First-principles data

We ran DFT-PBEsol on Hg3ZnSe4 (Amm2) and found that its V/N is 27 Å³ per atom. We ran DFT (LDA) on BaB2HfO6 (#148) and found that its V/N is 12 Å³ per atom. Experimentally, BaB2HfO6 (R3c) has a volume of 13.00 Å³/atom (295 K, diffraction).